Calculated properties

Pb2SnHgTe4 (P4/mmm), +4.5% biaxial strain in the (110) plane / PET-MAD-S 1.6 (machine-learned potential) / volume: 35.6 Å³ per atom
rhombohedral Ta2AgLiO6 (R3) / DFT (PBE) / calculated smallest direct gap: 2.294 eV
Mg2STe (P4/mmm) / HSE03 / calculated smallest direct gap: 1.825 eV
orthorhombic WHfO5 (Pmn2_1), -3.6% uniaxial strain along [100], other dimensions held / DFT (PBE) / calculated smallest direct gap: 1.018 eV
Cs2CdPbBr6 (Fm-3m), +1% biaxial strain in the (001) plane / DFT (PBE) / hole mass (harmonic mean over directions): 0.508 m_e
monoclinic SnCdGe2O4 (Cm) / rev-vdW-DF2 / calculated band gap: 1.03 eV
tetragonal Cu3YBa2O8 (P4/mmm) / LAK / density of states within about 0.4 eV of the Fermi level: 0.426 states/eV per atom
orthorhombic Ni4ZrHfCo4 (Cmmm) / DFT (PBEsol) / density of states within about 0.2 eV of the Fermi level: 1.017 states/eV per atom / spin polarisation near the Fermi level: -51.59 % / largest spin moment on one atom: 1.496 μB
orthorhombic ReMo2WSe8 (Pmm2), +1% biaxial strain in the (010) plane / optB88-vdW / density of states within about 0.4 eV of the Fermi level: 0.254 states/eV per atom / energy relative to the unstrained cell: 2.259 meV/atom / mean in-plane stress, positive in tension: 1.512 GPa
Ga2PAs (Pmn21), +2% biaxial strain in the (001) plane / DFT (PBEsol) / calculated band gap: 0.81 eV; vs expt.: unstrained Ga2PAs (alloy, F-43m): band gap = 2.0 eV (300 K)
cubic CdAg (Pm-3m) / DFT (r2SCAN) / density of states within about 0.2 eV of the Fermi level: 0.244 states/eV per atom / mean Fermi velocity: 15.11 10⁵ m/s
cubic scandium diiodide (ScI2) (Fm-3m) / rev-vdW-DF2 / formation energy: -1.05 eV per atom
orthorhombic Cd3PSb (Cmme) / PET-OMAD-S (machine-learned potential) / lowest optical phonon at the zone centre (negative if imaginary): -51.15 cm⁻¹
monoclinic ScYSi2O7 (C2/c), C2 order with 33% unlike pairs / DFT (PBEsol) (remark: doubtful) / hole mass (harmonic mean over directions): 2.905 m_e
IrRh2 (P-3m1), -0.8% biaxial strain in the (0001) plane / DFT (PBE) / density of states within about 0.2 eV of the Fermi level: 1.209 states/eV per atom / energy relative to the unstrained cell: 3.668 meV/atom / mean in-plane stress, positive in tension: -5.273 GPa
Ir2NiCuAl4 (Cmmm) / DFT (LDA) / volume: 12.5 Å³ per atom
In2GaAlN4 (P1), P1 order with 56% unlike pairs / PBEsol+D3(BJ) (remark: doubtful: it includes the strain energy of another functional's geometry) / formation energy: -0.62 eV per atom
In5P4As (R3m) / DFT (PBE) / elastic constant C44: 26.18 GPa
tetragonal IrHfCaSrO6 (I-4), +2.25% uniaxial strain along [100] / DFT (PBEsol) / magnetic moment: 0.08 μB per atom
rhombohedral Al2Y2ScN5 (R3m) / DFT (PBE) / formation energy: -1.33 eV per atom
tetragonal ZnCu2GeTe4 (I-42m), +1% biaxial strain in the (001) plane / hybrid DFT (HSE06) / calculated smallest direct gap: 0.399 eV
Hf3VS8 (P2/m), +2% uniaxial strain along [010], other dimensions held / PBE+D3(BJ) / density of states within about 0.4 eV of the Fermi level: 0.300 states/eV per atom / spin polarisation near the Fermi level: 79.42 % / largest spin moment on one atom: 1.092 μB / energy relative to the unstrained cell: 3.379 meV/atom / uniaxial stress, positive in tension: 2.550 GPa
AgZnFeF6 (P321) / DFT (r2SCAN) / calculated gap between filled and empty bands at the mesh's k-points, which can be wider than the band gap (0 if under 0.1 eV): 0.97 eV
La2PbSnS6 (I4/m) / DFT (PBE) / hole mass (harmonic mean over directions): 0.518 m_e
Ge2C3 (R3m) / r2SCAN+rVV10 / density of states within about 0.2 eV of the Fermi level: 0.151 states/eV per atom
orthorhombic VScPb2O6 (Amm2) / LDA+U / volume: 12.9 Å³ per atom
orthorhombic Al2GaSb2As (Imm2) / DFT (LDA) (remark: doubtful) / electron effective mass: 0.15 electron masses
BiRuO3 (R3c) / SevenNet-l3i5 (machine-learned potential) (remark: without LO-TO splitting) / highest zone-center phonon: 548 cm⁻¹
monoclinic TiHfGe2Si2 (C2), +1.6% uniaxial strain along [001], other dimensions held / SevenNet-0 (machine-learned potential) / energy relative to the unstrained cell: 2.886 meV/atom / uniaxial stress, positive in tension: 3.545 GPa
cubic SnCuNi2 (F-43m) / DFT (PBEsol) / density of states within about 0.2 eV of the Fermi level: 0.561 states/eV per atom / mean Fermi velocity: 6.073 10⁵ m/s
orthorhombic Al2GaP2As (Imm2) / DFT (PBE) / lattice constant a: 3.947 Å / lattice constant b: 11.84 Å / lattice constant c: 5.580 Å / density: 3.318 g/cm³ / mean distance to the nearest neighbour: 2.399 Å
orthorhombic PZT 50/50 (Pb2ZrTiO6) (Pmm2) / rVV10 (remark: doubtful: it includes the strain energy of another functional's geometry) / formation energy: -2.61 eV per atom